First-principles data

Formula, Space group, System, Theory, Remark, Result, experiment
VMn₃Ag₃S₈, "R-3m, #166", -, r2SCAN meta-GGA, -, calculated Eg 0.0 eV, -
Co₄Cr, "I4/m, #87", -, r2SCAN meta-GGA, doubtful, magnetic moment per atom 0.9 μB/atom, -
Y3ZnGa2, I4/mmm, +3% biaxial strain in the (001) plane, HSE06 hybrid DFT, -, calculated Eg 0.0 eV, -
Rh₂MoTaTi₂, "P4mm, #99", -, HSE12s, -, lowest optical-branch frequency at the BZ center (negative for an imaginary mode) 56.02 cm^-1, -
Ga4AlP5, I-4m2, at 3 GPa, r2SCAN meta-GGA, -, volumetric change -3.117 %, -
Cs2FeF6, P-3m1, spins ferromagnetic, AM05, -, electronic density of states near the Fermi level (within about 0.4 eV) 0.374 states/eV per atom; spin polarization near the Fermi level 65.64 %; maximum site-projected spin moment 3.081 μB, -
aluminum nitride, "F-43m, #216", at 9 GPa, vdW-DF-cx, -, calculated lowest direct bandgap 4.601 eV, "AlN (F-43m): smallest direct gap 5.93 eV (film, spectroscopic ellipsometry)"
LiF₂H, "R-3m, #166", +1.5% biaxial strain in the (11-20) plane, rSCAN, -, volume 8 Å3/atom, -
BaP₃, "P2₁/c, #14", -, DFT-LDA, -, calculated lowest direct bandgap 1.263 eV, -
CuSb2PtO6, R3, -, r2SCAN meta-GGA, -, electronic density of states near the Fermi level (within about 0.2 eV) 0.518 states/eV per atom, -
Ru₃WNbV, "P4mm, #99", -1.6% biaxial strain in the (001) plane, DFT (PBEsol), -, volume 14 Å3/atom, -
ordered In₀.₅Al₀.₅As, "P3m1, #156", -, TASK, -, calculated lowest direct bandgap 1.788 eV, -
AuPt₂, "Fd-3m, #227", -, r2SCAN meta-GGA, -, mass density 19.07 g/cc; mean nearest-neighbor separation 2.776 Å; a 7.424 Å; average of the 16 shortest interatomic distances from the Au site 3.112 Å, -
Hf3Ni3Ge2Si, P-62m, -, PBEsol+DMFT, -, highest long-lived on-site d-electron moment in the paramagnetic (PM) phase 0.054 μB; instantaneous d-shell moment (maximum over sites) 1.022 μB; mass enhancement m*/m 1.162, -
NiSi2, Fm-3m, -, r2SCAN meta-GGA, -, a 5.383 Å; mass density 4.891 g/cc; mean nearest-neighbor separation 2.331 Å; min. Ni–1NN distance 2.331 Å; d_max from Ni to its first coordination shell 2.331 Å, "a = 5.406 Å (cubic), density 4.8 g/cm³ (cubic, calculated from X-ray lattice constants)"
Mo₃WTa, "Cm, #8", -, r2SCAN meta-GGA, -, volume 16 Å3/atom, -
InRhFeZr, "F-43m, #216", -, RPA@r2SCAN, -, heat of formation -0.5 eV/atom, -
ZrHfSnTe6, P3m1, -, BEEF-vdW, -, volume 33 Å3/atom, -
In5N2As3, R3m, -, DFT (PBEsol), -, electronic density of states near the Fermi level (within about 0.2 eV) 0.108 states/eV per atom, -
B₂AsSb, "R3m, #160", -, PET-OMAD-S (machine-learned potential), -, volume 16 Å3/atom, -
FeLiC₂O₆, "R-3, #148", -, DFT (PBEsol), not the ground state, magnetic moment per atom 0.5 μB/atom, -
WFeS₂Se₂, "C2/m, #12", -, rVV10, without LO-TO splitting, maximum zone-center phonon frequency (no LO-TO splitting) 344 cm^-1, -
Y2TiCu6, P6/mmm, -, DFT-LDA, -, electronic density of states near the Fermi level (within about 0.2 eV) 0.852 states/eV per atom, -
Zn₂HgBeS₄, "R3m, #160", -, HSE06 hybrid DFT, -, calculated lowest direct bandgap 2.128 eV; hole effective mass (harmonic mean over directions) 0.556 m_e, -
C₅H₃IN₂O₂, "P1, #1", at 4 GPa, rVV10, -, onset energy of strong light absorption (abs. coeff. 10/μm) 1.277 eV; R at 589 nm 21.85 %; 589 nm refractive index 2.207; absorption index k at 589 nm 1.006; 193 nm refractive index 1.789; absorption index k at 193 nm 0.918, -
Fe3Co2Ni7, C2, -, DFT-LDA, -, electronic density of states near the Fermi level (within about 0.4 eV) 1.006 states/eV per atom; spin polarization near the Fermi level -38.68 %; maximum site-projected spin moment 2.644 μB, -
PdTe₂Br₆, "P-1, #2", -, rSCAN, -, electron effective mass m* 0.82 m_e, -
SrCaMgH6, P3m1, -, r2SCAN meta-GGA, -, elastic-constant Debye temperature TD 570.6 K, -
PdAu₄FeSb, "P4/mmm, #123", -, DFT (PBEsol), not the ground state, magnetic moment per atom 0.0 μB/atom, -
In₂CuNi₂, "P-3m1, #164", -, MACE-MPA-0 (machine-learned potential), -, heat of formation -0.1 eV/atom, -
VCuF₆, "R-3, #148", -, PET-MAD-S 1.6+D3(BJ) (machine-learned potential), -, "elastic tensor component C44 16.14 GPa; isotropic Poisson ratio (VRH) 0.306; speed of sound (longitudinal, polycrystalline) 3.862 km s⁻¹; transverse elastic wave velocity in the polycrystal 2.042 km s⁻¹; elastic-constant Debye temperature TD 300.4 K", -
CoMnB₂, "Pmc2₁, #26", at 8 GPa, r2SCAN meta-GGA, -, magnetic moment per atom 0.6 μB/atom, "Co0.5Mn0.5B (alloy, Pnma) at ambient pressure: saturation moment per atom 0.4245 μB (VSM)"